HSEsol predicts that Hg3STe2 (space group Imm2, No. 44) has a mean atomic volume of 30.8 Å³/atom.

PET-OMat, harmonic, on a structure that the potential relaxed and DFT didn't gives scheelite-type MoO4Sr (element: Mo) a lowest Γ-point optical phonon frequency from a machine-learned potential (negative if imaginary) of 93 1/cm, a highest Γ-point phonon frequency without LO-TO splitting (machine-learning potential) of 818 1/cm, a MLIP-predicted frequency of the softest cell-doubling mode (negative for an unstable mode) of 60 1/cm, an imaginary soft-mode frequency from an ML potential (most negative value, 0 if none) of 0 1/cm, a phonon ω_max (MLIP) of 848 1/cm and a first moment of the normalised phonon DOS from a machine-learned potential of 331 1/cm. In experiments on it, the highest zone-centre phonon is 886 cm⁻¹ (powder, FT-Raman).

r²SCAN+rVV10 gives ClCrO (space group I4/m, No. 87) an E_f of -1.97 eV/atom. Measurements on ClCrO (Pmmn) find a formation enthalpy of -139 kcal/mol, or -2.01 eV/atom.

G0W0@HSE06 gives F4NiV (space group Cmmm, No. 65) (start: HSE06) a G₀W₀(HSE06) fundamental gap of 5.05 eV, a minimum spin-conserving direct band gap (HSE06+G0W0) of 5.11 eV, a CBM exchange splitting (G0W0, HSE06 starting point) of 0.06 eV and a VBM spin splitting (G0W0, HSE06 starting point) of 4.03 eV.

DFT-HSE06 predicts that K2MnSe2 (space group Ibam) has an E_f of -1.27 eV/atom.

DFT-r2SCAN predicts that beta-O2Pb has an E_f of -0.96 eV/atom. Experiment gives it a formation enthalpy of -277.4 kJ/mol (plattnerite, 298.15 K).

r²SCAN+D4 predicts that O3SbSc (space group R-3, No. 148) has a mean atomic volume of 16.2 Å³/atom.

DFT-r2SCAN predicts that MoN (space group R-3m, No. 166) has a crystallographic density Dx of 9.11 g/cm^3, an atomization energy per atom of 5.62 eV/atom and a DOS at the Fermi level of 0.52 per eV per atom. Experimentally, MoN (hexagonal) has a density of 9.2 g/cm³ (298 K).

PBE0 gives BeP2O6 (space group Ibam) an E_f of -2.41 eV/atom.

DFT-r2SCAN gives BaSe3Ta (space group P63/mmc, No. 194) a crystallographic density Dx of 6.91 g/cm^3, a formation energy ΔEcp relative to the most competing phases of -4 meV atom⁻¹, an atomization energy per atom of 5.04 eV/atom and a DOS at the Fermi level of 0.26 per eV per atom.

r²SCAN+U+rVV10 predicts that Cl7MoNb (space group C2/m, No. 12) has a mean atomic volume of 25.2 Å³/atom.

r²SCAN+U gives AgBa3GaGeO8 (space group Cm, No. 8) a crystallographic density Dx of 5.85 g/cm^3.